## trigonal LiZrSe2 [P-3m1, #164], (10-10) face, 9.6 Å thick layer
HSE06 results
remark: doubtful: it includes the strain energy of another functional's geometry
surface energy γ: 0.53 J m⁻²

## trigonal Co11Pd3 [P3m1, #156]
SevenNet-l3i5 (machine-learned potential) results
Hill-averaged shear modulus GH: 66.53 GPa
Young's modulus E in the Hill approximation: 180.4 GPa
elastic tensor component C11: 294.9 GPa
elastic tensor component C12: 177.3 GPa
elastic tensor component C13: 144.7 GPa
elastic tensor component C33: 357.7 GPa

## orthorhombic Cu2Al [Cmcm, #63]
LDA results
average DOS within approximately ±0.2 eV of the Fermi level: 0.275 states/eV per atom

## orthorhombic Nb5Ru6Pd [Immm, #71], (001) face, 12.7 Å thick layer
r²SCAN+SOC results
average DOS within approximately ±0.2 eV of the Fermi level: 0.716 states/eV per atom

## Fe6SiGe2 [P-62m], (10-10) surface, 11.2 Å film
r2SCAN results
surface energy γ: 1.69 J m⁻²

## tetragonal Hg2SiS4 [I-4, #82], neutral v_S, 35-atom host supercell, chemical potentials taken from the elemental phases
PET-MAD-S 1.6 (machine-learned potential) results
formation energy E_f: 1.90 eV

## monoclinic Sc2AlNbO7 [Cm, #8], (010) face, 8.9 Å thick layer
r2SCAN results
ionization potential: 6.68 eV

## monoclinic Pb5SnTe6 [P2/m, #10], neutral v_Pb (site 2 of 3), periodic cell with 24 atoms
PBEsol results
computed maximum gap around the Fermi energy: 0.394 eV
computed ε(lowest unoccupied) − ε(highest occupied): 0.000 eV

## monoclinic Ba3La3As2PSe3 [Cm, #8]
r2SCAN results
B0: 52 GPa

## Sc2RuNi [P4/mmm], (110) surface, 9.0 Å film
HSE06 results
computed bandgap: 0.00 eV

## tetragonal VRu2Si [P4/mmm, #123]
HSE06 results
average DOS within approximately ±0.4 eV of the Fermi level: 0.303 states/eV per atom
spin polarization near EF: 86.83 %
largest single-site spin moment (m_max): 1.190 Bohr magnetons

## RuRh8 [I4/mmm], (100) surface, 4.0 Å film
r2SCAN results
average distance from each atom to its closest neighbor: 2.513 angstrom
geometric slab thickness excluding atomic radii: 2.459 angstrom
minimum nearest-neighbour distance: 2.450 angstrom

## orthorhombic SrMg2In6 [Immm, #71], (100) face, 6.7 Å thick layer
HSE06 results
remark: doubtful: it includes the strain energy of another functional's geometry
surface energy γ: 0.65 J m⁻²

## orthorhombic YbAu3 [Pmmn, #59]
MACE-MPA-0 (machine-learned potential) results
average volume per atom: 19.7 A^3/atom
measured: volume 18.70 Å³/atom (diffraction)

## Hg2Zn6S5Se3 [R3m], Te substituting for Se (site 1 of 3), 1 in 9
r2SCAN results
ΔE_sub: 0.82 eV

## monoclinic PdRh3Ni [Cm, #8]
optPBE-vdW results
remark: doubtful: it includes the strain energy of another functional's geometry
energy of mixing ΔE_mix (reference states: Rh4Ni and Pd4Ni, both in space group I4/m): 44.16 meV per atom